DFT results

PBEsol gives AlPO2S2 [P1, no. 1] a polycrystalline transverse sound velocity of 2.961 km/s and a Debye temperature derived from elastic moduli of 364.7 K. r2SCAN gives Sc2ZrGa [P4/mmm, no. 123] a D_calc of 4.881 g/cc, a mean nearest-neighbour (NN) spacing of 2.986 Å, an a-axis lattice constant of 3.268 Å, a lattice constant c of 7.989 Å and a mean Zr-site bond distance (CN = 12) of 3.227 Å. GFN1-xTB (tight binding) gives In5AlP4As2 [P3m1, no. 156] an elastic stiffness coefficient c44 of 16.62 GPa, a ν (Hill average) of 0.346, a HV (empirical estimate) of 3.297 GPa, a longitudinal acoustic velocity (polycrystalline average) of 4.453 km/s, a polycrystalline transverse sound velocity of 2.158 km/s and a Debye temperature derived from elastic moduli of 244.3 K. r2SCAN gives BTaO4 [F-43m, no. 216] an E_form of -2.73 eV atom⁻¹. r2SCAN gives ε-Bi2O3 [Pccn, no. 56] a minimum optical phonon frequency ω_min at the Γ point (imaginary modes negative) of 32.09 1/cm, an average high-frequency dielectric constant of 5.128 and a zero-frequency electronic refractive index (directional average) of 2.265. When Bi2O3 (cubic) is measured, the refractive index is 2.42 (at 589 nm). LDA gives MgB2Se2S2 [Cm] an average electron effective mass of 0.53 mₑ. r2SCAN gives BeZnGe2As4 [I-4, no. 82] an E_form of -0.23 eV atom⁻¹. HSE06 gives Ba4ZnAl [P4/mmm, no. 123] a computed band gap Eg of 0.00 eV. optB88-vdW+U gives corundum V2O3 [R-3c, no. 167] ((10-10) biaxial strain, ε = -1%) a magnetization M of 0.80 μ_B/atom. PET-OMAD-S+D3(BJ) (machine-learned potential) predicts that Ba6ZrSe5S3 [Fmm2, no. 42] has a polycrystalline transverse sound velocity of 2.217 km/s and a Debye temperature derived from elastic moduli of 228.9 K. PBEsol predicts that NaNiO2 [P2_1/c, no. 14] has a V/N of 9.8 Å³/atom. Measurements on NaNiO2 (C2/m) find a volume of 9.98 Å³/atom (diffraction). PBEsol gives Ta2NbAsP2 [Amm2, no. 38] (-3% uniaxial deformation along [001], cell otherwise fixed) (remark: without LO-TO splitting) a highest Γ-point phonon frequency of 389 1/cm. r2SCAN predicts that L12 HfPt3 [Pm-3m, no. 221] has a λ of 0.034 and a mean free path le of conduction electrons at 300 K of 116.5 nm. PBEsol gives Pt3S2 [R32, no. 155] a minimum optical phonon frequency ω_min at the Γ point (imaginary modes negative) of 100.8 1/cm. r2SCAN predicts that V4Ni [C2/m, no. 12] ((001) biaxial strain, ε = -3%) has a longest center-to-vertex distance in the Ni coordination polyhedron of 2.983 Å and a perpendicular strain ε⊥ along the (001) normal of 4.831 %. r2SCAN+rVV10 predicts that half-Heusler MgNiSb has an E_form of -0.43 eV atom⁻¹.